Calculated properties

GGA-PBEsol run on MoGeSi [I4mm] finished: a = 3.242 angstrom, c lattice constant = 8.000 angstrom, theoretical density = 7.767 g/cm³, average nearest-neighbor distance = 2.614 angstrom, separation of the closest pair of atoms = 2.612 angstrom
r²SCAN run on In3P2As [P3m1] finished: a = 4.223 angstrom, c lattice constant = 10.35 angstrom, theoretical density = 5.000 g/cm³, average nearest-neighbor distance = 2.571 angstrom, separation of the closest pair of atoms = 2.558 angstrom
PBE+D3(BJ) run on SnMoS4 [Pmmn], Br substituting for S (next to 2 Mo and 1 Sn), 1 in 16 finished: a = 3.360 angstrom, unit cell dimension b = 11.78 angstrom, c lattice constant = 6.260 angstrom, mean dopant–neighbour distance over the 3 closest atoms = 2.783 angstrom, lattice volume change on a per-atom basis = 3.431 %
GGA-PBEsol run on SnGeS4 [I-4], Bi substituting for Ge, 1 in 5 finished: a = 5.684 angstrom, c lattice constant = 9.708 angstrom, mean dopant–neighbour distance over the 4 closest atoms = 2.599 angstrom, lattice volume change on a per-atom basis = 2.827 %
DFT-LDA run on CsICl2 [R-3m, No. 166] finished: a = 6.001 angstrom, c lattice constant = 12.01 angstrom, theoretical density = 4.397 g/cm³, average nearest-neighbor distance = 2.767 angstrom, separation of the closest pair of atoms = 2.531 angstrom [observed: a = 6.328, c = 12.216 Å (CsCl2I type, 299 K), density 3.86 g/cm³]
GGA-PBE run on tetragonal InTe, Al_{In} defect (4-fold site), 1/16 substitution finished: a = 8.617 angstrom, c lattice constant = 7.176 angstrom, mean dopant–neighbour distance over the 4 closest atoms = 2.682 angstrom, lattice volume change on a per-atom basis = -0.622 %
PBE+D3(BJ) run on VMoS4 [P-6m2, No. 187] finished: a = 3.145 angstrom, c lattice constant = 11.82 angstrom
GGA-PBE run on lautite (CuAsS), Ni_{Cu} defect, 1/8 substitution finished: a = 11.39 angstrom, unit cell dimension b = 3.808 angstrom, c lattice constant = 5.444 angstrom, mean dopant–neighbour distance over the 4 closest atoms = 2.231 angstrom, lattice volume change on a per-atom basis = -1.112 %
GGA-PBE run on InBN2 [P-4m2, No. 115], Pb_{In} defect, 1/8 substitution finished: a = 2.954 angstrom, c lattice constant = 4.745 angstrom, mean dopant–neighbour distance over the 4 closest atoms = 2.259 angstrom, lattice volume change on a per-atom basis = 1.620 %
GGA-PBEsol run on Al3Ga2InN6 [P3m1, No. 156], Zn_{Al} defect (site 1 of 3), 1/9 substitution finished: a = 3.207 angstrom, c lattice constant = 15.66 angstrom, mean dopant–neighbour distance over the 4 closest atoms = 2.043 angstrom, lattice volume change on a per-atom basis = 0.606 %
GGA-PBEsol run on BaSn5 [P6/mmm], Ge substituting for Sn (4-fold site), 6.67% Ge finished: a = 5.324 angstrom, c lattice constant = 7.028 angstrom, mean dopant–neighbour distance over the 4 closest atoms = 2.913 angstrom, lattice volume change on a per-atom basis = -1.266 %
GGA-PBE run on GeSi3 [R3m, No. 160], (0001) biaxial strain ε = +1.5% (a {111} plane of the underlying cubic structure) finished: a = 3.978 angstrom, c lattice constant = 19.09 angstrom
r²SCAN run on A15 SnV3 finished: a = 4.939 angstrom [observed: a = 4.97 Å (diffraction)]
GGA-PBEsol run on WP2 [C2/m, No. 12] finished: a = 8.461 angstrom, unit cell dimension b = 3.150 angstrom, c lattice constant = 7.453 angstrom, theoretical density = 9.419 g/cm³, average nearest-neighbor distance = 2.379 angstrom, ∠(a, c) of the conventional cell = 119.2 deg [observed: a = 8.49, b = 3.162, c = 7.456 Å (alpha, monoclinic OsGe2-type, single crystal, single-crystal X-ray diffraction, on the paper's own axes), density 9.3 g/cm³ (α)]
r2SCAN+D3(BJ) run on W4S3Se5 [P3m1, No. 156], As_{Se} defect (site 3 of 5), 1/15 substitution finished: a = 3.253 angstrom, c lattice constant = 25.46 angstrom, mean dopant–neighbour distance over the 3 closest atoms = 2.522 angstrom, lattice volume change on a per-atom basis = -0.499 %
r²SCAN run on SnGe3 [P-6m2], In substituting for Sn, 25% In finished: a = 4.143 angstrom, c lattice constant = 13.84 angstrom, mean dopant–neighbour distance over the 4 closest atoms = 2.678 angstrom, lattice volume change on a per-atom basis = -0.370 %
GGA-PBEsol run on Ge2SiN4 [Imma, No. 74], Al_{Si} defect, 1/4 substitution finished: a = 5.718 angstrom, unit cell dimension b = 5.727 angstrom, c lattice constant = 8.098 angstrom, mean dopant–neighbour distance over the 6 closest atoms = 1.986 angstrom, lattice volume change on a per-atom basis = 1.123 %
GGA-PBE run on GaN [Cmc2_1, No. 36], at a (11-20) biaxial strain of +1.5% finished: a = 3.191 angstrom, unit cell dimension b = 5.656 angstrom, c lattice constant = 5.320 angstrom
GGA-PBEsol run on NiAs-type NiBi [P6_3/mmc, No. 194] finished: a = 4.102 angstrom, c lattice constant = 5.174 angstrom, theoretical density = 11.79 g/cm³, average nearest-neighbor distance = 2.643 angstrom, avg. distance from Bi to its 6 NNs = 2.699 angstrom [observed: a = 4.072, c = 5.345 Å (NiAs type)]
GGA-PBEsol run on BiAs, thin film exposing the (100) face, thickness: approx. 11 Å finished: a = 4.170 angstrom, unit cell dimension b = 7.270 angstrom, average nearest-neighbor distance = 2.705 angstrom, thickness t measured between outermost atomic centres = 8.935 angstrom
GGA-PBEsol run on wurtzite ZnSe, As_{Se} defect, x_As = 25% finished: a = 3.927 angstrom, c lattice constant = 6.652 angstrom, mean dopant–neighbour distance over the 4 closest atoms = 2.452 angstrom, lattice volume change on a per-atom basis = -0.706 %
r²SCAN run on Sc2YN3 [P2/m, No. 10], S_{N} defect (site 4 of 4), 1/12 substitution finished: a = 5.777 angstrom, unit cell dimension b = 3.330 angstrom, c lattice constant = 8.148 angstrom, mean dopant–neighbour distance over the 6 closest atoms = 2.496 angstrom, lattice volume change on a per-atom basis = 3.840 %
r²SCAN run on Nb2CP [P63/mmc], As substituting for P, 1 in 8 finished: a = 3.311 angstrom, c lattice constant = 11.58 angstrom, mean dopant–neighbour distance over the 6 closest atoms = 2.631 angstrom, lattice volume change on a per-atom basis = 0.687 %
r²SCAN run on Hg3S2Te [P3m1, No. 156] finished: a = 4.341 angstrom, c lattice constant = 10.68 angstrom
GGA-PBEsol run on IrLaP [I4_1md, No. 109], As_{P} defect, 1/10 substitution finished: a = 4.126 angstrom, c lattice constant = 14.26 angstrom, mean dopant–neighbour distance over the 3 closest atoms = 2.509 angstrom, lattice volume change on a per-atom basis = 0.758 %
DFT-LDA run on GaInNAs [R3m, No. 160] finished: a = 3.589 angstrom, c lattice constant = 19.58 angstrom, theoretical density = 6.237 g/cm³, average nearest-neighbor distance = 2.217 angstrom, separation of the closest pair of atoms = 2.122 angstrom
GGA-PBEsol run on Ti2SeS [P-6m2, No. 187] finished: a = 3.277 angstrom, c lattice constant = 6.599 angstrom, theoretical density = 5.594 g/cm³, average nearest-neighbor distance = 2.483 angstrom, separation of the closest pair of atoms = 2.454 angstrom
GGA-PBEsol run on cubic ScN finished: a = 4.464 angstrom, theoretical density = 4.402 g/cm³, average nearest-neighbor distance = 2.232 angstrom, avg. distance from Sc to its 6 NNs = 2.232 angstrom [observed: a = 4.501 Å (rock-salt, relaxed), density 4.298 g/cm³ (X-ray)]
GGA-PBEsol run on Al3Ag3TaTi [Pmm2, No. 25] finished: a = 4.520 angstrom, unit cell dimension b = 4.529 angstrom, c lattice constant = 6.325 angstrom
r²SCAN run on Ga3InCu4O8 [P2/m, No. 10], Zn_{Cu} defect (site 1 of 2), 1/8 substitution finished: a = 5.334 angstrom, unit cell dimension b = 3.051 angstrom, c lattice constant = 11.52 angstrom, mean dopant–neighbour distance over the 2 closest atoms = 1.917 angstrom, lattice volume change on a per-atom basis = 1.276 %
GGA-PBEsol run on NbCuCs2Se4 [Fddd, No. 70] finished: a = 5.719 angstrom, unit cell dimension b = 14.44 angstrom, c lattice constant = 25.14 angstrom, theoretical density = 4.723 g/cm³, average nearest-neighbor distance = 2.719 angstrom, separation of the closest pair of atoms = 2.409 angstrom [observed: a = 5.804, b = 14.486, c = 25.418 Å (293 K, diffraction, on the paper's own axes)]
GGA-PBEsol run on Sc2InN3 [Immm] finished: a = 3.220 angstrom, unit cell dimension b = 4.539 angstrom, c lattice constant = 9.579 angstrom